We ran DFT-r2SCAN on B2O3 in Fdd2 and found that its cell volume per atom is 10.7 Å3/atom. Experiment gives B2O3 (P3121) a volume of 9.05 Å³/atom (diffraction).
We ran DFT-r2SCAN on Cu2BeSiSe4 in I-4 and found that its cell volume per atom is 19.6 Å3/atom.
We ran r2SCAN+rVV10 on Zn3SbBr3 in R3m and found that its cell volume per atom is 28.1 Å3/atom.
When BaPbZr2O6 in R3 is calculated with DFT-HSE06, the cell volume per atom is 14.7 Å3/atom.
We ran DFT-r2SCAN on NaCrSe2 in R-3m and found that its cell volume per atom is 20.7 Å3/atom. When it is measured, the volume is 20.34 Å³/atom (4 K, diffraction).
When Ni2Al2Ge in P-3m1 is calculated with DFT-r2SCAN, the cell volume per atom is 13.5 Å3/atom.
We ran DFT-r2SCAN on AcSeBr in P21/c and found that its cell volume per atom is 36.4 Å3/atom.
We ran r2SCAN+rVV10 on Nb4C2SCl2 in R3m and found that its cell volume per atom is 15.4 Å3/atom.
When Nb2CCl2 in P-3m1 is calculated with r2SCAN+rVV10, the cell volume per atom is 16.6 Å3/atom.
We ran r2SCAN+rVV10 on Cs2C2 in Immm and found that its cell volume per atom is 34.3 Å3/atom.
We ran DFT-r2SCAN on Pt2TlSb in P-6m2 and found that its cell volume per atom is 21.0 Å3/atom.
When rock-salt LiF is calculated with PBE0, the cell volume per atom is 8.1 Å3/atom. In experiments on it, the volume is 8.17 Å³/atom (diffraction).
We ran DFT-HSE06 on GaAlTeO6 in P42nm and found that its cell volume per atom is 9.9 Å3/atom.
We ran DFT-r2SCAN on HgF2 in P42/mnm and found that its cell volume per atom is 16.7 Å3/atom. As measured, HgF2 (Fm-3m) has a volume of 14.17 Å³/atom (diffraction).
We ran r2SCAN+rVV10 on SrSn2Cl6 in P212121 and found that its cell volume per atom is 25.7 Å3/atom.
When Ca7GeN6 in Pbcn is calculated with DFT-r2SCAN, the cell volume per atom is 15.6 Å3/atom. In the lab, it shows a volume of 15.71 Å³/atom (200 K, diffraction).
We ran r2SCAN+rVV10 on Ag4I3Br in Pm-3m and found that its cell volume per atom is 26.9 Å3/atom.
We ran DFT-r2SCAN on Hf2MoB2 in P4/mbm and found that its cell volume per atom is 13.3 Å3/atom.
When PdAgSb in F-43m is calculated with r2SCAN+rVV10, the cell volume per atom is 20.5 Å3/atom.
When stannite Cu2HgSnSe4 in I-42m is calculated with DFT-HSE06, the cell volume per atom is 24.9 Å3/atom. As measured, Cu2HgSnSe4 (I-42m) has a volume of 24.25 Å³/atom (diffraction).
When PdBrCl in P3m1 is calculated with rev-vdW-DF2, the cell volume per atom is 25.8 Å3/atom.
We ran r2SCAN+rVV10 on NaBa3N in P63/mmc and found that its cell volume per atom is 42.7 Å3/atom.
We ran r2SCAN+rVV10 on Na3TaO4 in C2/c and found that its cell volume per atom is 11.8 Å3/atom.
We ran DFT-r2SCAN on 2H-NbSe2 in P63/mmc and found that its cell volume per atom is 23.5 Å3/atom. Experimentally, NbSe2 (P63/mmc) has a volume of 21.44 Å³/atom (diffraction).